At the MACE-MPA-0 (machine-learned potential) level, Hf3TiIn [Imm2] shows an atomic volume of 21.2 Å^3/atom.
According to r2SCAN meta-GGA, Mg$_3$HgTe$_4$ [P$\bar{4}$3m] (at a pressure of 2 GPa) has an atomic volume of 32.6 Å^3/atom.
According to HISS, KMg$_2$Cd$_2$P$_3$ [R$\bar{3}$m] has a theoretical direct band gap of 1.820 eV and a directionally averaged hole effective mass (harmonic mean) of 0.230 m₀.
At the HSE03+SOC level, Mo2TiWTe8 [Pmm2] (under 1.5 GPa) shows a theoretical band-gap energy of 0.00 eV.
According to DFT-LDA, In$_5$Al$_2$Sb$_3$As$_4$ [R3m] (remark: doubtful: it includes the strain energy of another functional's geometry) has an E$_{form}$ of -0.17 eV/atom.
According to GGA-PBEsol, Li2Tl2STeSe2 [P1] has an E$_{form}$ of -0.55 eV/atom.
According to HISS, VRuCoSi$_3$ [R3m] (ε$_{biax}$ = -1% in the (0001) plane) has an electronic density of states near the Fermi level (within about 0.2 eV) of 0.325 states/eV per atom, a strain energy of 3.035 meV atom⁻¹ and a mean in-plane stress σ$_∥$ (positive = tensile) of -3.621 GPa.
According to GGA-PBEsol, ZrTiO4 [C2] (remark: without LO-TO splitting) has a highest optical phonon frequency at Γ of 654 1/cm. In the lab, ZrTiO4 (alloy, Pbcn) shows a highest zone-centre phonon of 799 cm⁻¹ (Raman spectroscopy).
According to DFT-LDA, In$_2$Ga$_2$SSe$_3$ [Pm] has a directionally averaged hole effective mass (harmonic mean) of 0.167 m₀.
According to SOGGA11, W$_2$RuCu [Cmmm] has an atomic volume of 14.7 Å^3/atom.
According to HSE06 hybrid DFT, Ru$_2$NiAl$_3$ [P$\bar{3}$m1] (ε$_{biax}$ = +4.5% in the (0001) plane) has a lowest optical phonon frequency at Γ (imaginary shown as negative) of 167.8 1/cm.
At the PET-MAD-S 1.6 (machine-learned potential) level, BaSr$_3$Pt$_2$I$_2$ [Pm] shows a Voigt–Reuss–Hill shear modulus of 14.52 GPa, a Young's modulus (Voigt–Reuss–Hill average) of 37.61 GPa, a highest Gamma-point phonon wavenumber of the calculated cell of 144.2 1/cm, an E$_{mix}$ (ref. Sr$_2$PtI and Ba$_2$PtI, both P21/m) of 17.68 meV atom⁻¹, a polycrystalline Poisson's ratio ν (Hill average) of 0.296 and an aggregate compressional wave velocity V$_P$ of 2.780 km s⁻¹.
According to GGA-PBEsol, LaTi2Co2 [Fmmm] has an electronic density of states near the Fermi level (within about 0.4 eV) of 0.885 states/eV per atom and a highest Gamma-point phonon wavenumber of the calculated cell of 306.5 1/cm.
At the r2SCAN meta-GGA level, Ti$_2$In$_2$N [R$\bar{3}$m] shows an E$_{form}$ of -0.94 eV/atom.
At the GGA-PBEsol level, CaMgRh$_2$C$_2$ [Fmmm] (in the unit cell of CaMgRh$_2$N$_2$) shows an electronic density of states near the Fermi level (within about 0.4 eV) of 0.420 states/eV per atom.
According to GGA-PBEsol, GeSi$_3$ [P3m1] (ε$_{biax}$ = +2.4% in the (0001) plane) has a strain energy of 15.15 meV atom⁻¹ and a mean in-plane stress σ$_∥$ (positive = tensile) of 4.724 GPa.
At the HSE06 hybrid DFT level, LiSr$_2$AgO$_4$ [P4/mmm] (ε_[001] = -3%, uniaxial) shows a mean lateral strain ε$_{lat}$ of 0.339 %.
According to GGA-PBEsol, Sc$_6$WO$_{12}$ [R$\bar{3}$] (shear strain of +5.4% between the [1$\bar{1}$00] and [0001] directions) has a lowest optical phonon frequency at Γ (imaginary shown as negative) of 123.7 1/cm.
At the LC-ωPBE level, Cd4Mg2TeSSe4 [C2/m] ((001) biaxial strain, ε_∥ = -2.25%, ε_⊥ = 0) (remark: doubtful) shows a theoretical direct band gap of 4.835 eV.
At the GGA-PBEsol level, PdSnSe$_2$ [R$\bar{3}$m] shows a product of resistivity and electron mean free path, averaged over directions of 9.357 10⁻¹⁶ Ω m², a ρ$_{0λ}$ within the basal plane of 9.646 10⁻¹⁶ Ω m², a c-axis resistivity–mean free path product of 8.827 10⁻¹⁶ Ω m², a polycrystalline Poisson's ratio ν (Hill average) of 0.341, an aggregate compressional wave velocity V$_P$ of 4.031 km s⁻¹ and a S-wave velocity of the polycrystalline material of 1.982 km s⁻¹.
According to MACE-MPA-0 (machine-learned potential), SrMgGa2 [Fm-3m] has a Voigt–Reuss–Hill shear modulus of 8.68 GPa, a Young's modulus (Voigt–Reuss–Hill average) of 23.93 GPa, a single-crystal elastic constant C11 of 59.00 GPa, a single-crystal elastic constant C12 of 19.79 GPa, a single-crystal elastic constant C44 of 4.67 GPa and a polycrystalline Poisson's ratio ν (Hill average) of 0.379.
At the GGA-PBEsol level, Al$_3$GaO$_4$ [P1] (+2.4% uniaxial deformation along [001], cell otherwise fixed) (remark: without LO-TO splitting) shows a highest optical phonon frequency at Γ of 705 1/cm.
According to GGA-PBEsol, LaAgCdSb2 [P3m1] (remark: without LO-TO splitting) has a highest optical phonon frequency at Γ of 149 1/cm.
At the vdW-DF3-opt1 level, CaCN2 [R-3m] shows an atomic volume of 14.2 Å^3/atom. In the lab, CaCN2 (R-3m) shows a volume of 14.54 Å³/atom (diffraction).
At the PBEsol0 level, rock-salt CaO [Fm$\bar{3}$m] (ε$_{biax}$ = +1% in the (110) plane) shows a theoretical direct band gap of 6.364 eV, a strain energy of 2.185 meV atom⁻¹ and a mean in-plane stress σ$_∥$ (positive = tensile) of 2.546 GPa. When unstrained CaO (NaCl structure, Fm-3m) is measured, the smallest direct gap is 6.88 eV (2 K, at X).
At the r2SCAN+SOC level, Cd$_2$Hg$_4$STe$_5$ [P3m1] shows an E$_{form}$ of -0.33 eV/atom.
According to MN12-SX, Mg$_3$BN$_3$ [P4/mmm] has a theoretical band-gap energy of 1.34 eV.
At the r2SCAN+SOC level, ZrTaRu$_2$ [P4/mmm] shows an atomic volume of 16.5 Å^3/atom.
According to optB88-vdW, Hg$_5$S$_4$Te [P3m1] (remark: doubtful: it includes the strain energy of another functional's geometry) has an E$_{form}$ of -0.12 eV/atom.
According to LAK, ZrAgIn$_2$ [P4/mmm] has an atomic volume of 22.2 Å^3/atom.
At the GGA-PBEsol level, Ba$_2$FeInO$_6$ [Fm$\bar{3}$m] (remark: not the ground state) shows a single-crystal elastic constant C44 of 82.50 GPa, a polycrystalline Poisson's ratio ν (Hill average) of 0.266, an aggregate compressional wave velocity V$_P$ of 6.093 km s⁻¹, a S-wave velocity of the polycrystalline material of 3.441 km s⁻¹ and a Θ$_D$ (elastic) of 485.8 K.
At the rSCAN level, CdAlAsS [R3m] (in the unit cell of CdGaAsS) shows a theoretical band-gap energy of 1.65 eV.